Simulation summary

wurtzite AlP [P6_3mc] by SCAN -> volume 20.5 A^3/atom
Ag2Li4BiSb [P4/nmm], -1% uniaxial strain along [100] by PET-OMat-S (machine-learned potential) -> volume 18.8 A^3/atom
Cd2LiGe [F-43m], at 3 GPa by PET-MAD-S 1.6 (machine-learned potential) -> volume 18.5 A^3/atom
wurtzite InP [P63mc] by PET-OMat-S (machine-learned potential) -> volume 26.4 A^3/atom [observed: InP (F-43m): volume 25.41 Å³/atom (diffraction)]
BaCdC2O6 [R-3m] by MACE-MPA-0 (machine-learned potential) -> volume 14.4 A^3/atom
SrLaCuO4 (strontium lanthanum copper oxide) [I4mm], +3% biaxial strain in the (001) plane by DFT (PBEsol) -> volume 13.3 A^3/atom
Co6Nb7 μ phase, -0.75% biaxial strain in the (0001) plane by DFT (PBE) -> volume 14.2 A^3/atom
ScAu2FeO4 (scandium gold iron oxide) [C2/m], +1% biaxial strain in the (001) plane by DFT (r2SCAN) -> volume 13.3 A^3/atom
Er-Re-Pt compound ErRePt4 [F-43m] by PET-OMat-S (machine-learned potential) -> volume 17.6 A^3/atom
ordered Sn0.75Si0.25 [P3m1] by DFT-LDA -> volume 29.8 A^3/atom
PtPd3Ni2Si3 [Amm2], +2% uniaxial strain along [001] by PET-OMAD-S (machine-learned potential) -> volume 13.0 A^3/atom
trigonal Te [P3121] by DFT-LDA -> volume 31.0 A^3/atom [observed: volume 33.99 Å³/atom (diffraction)]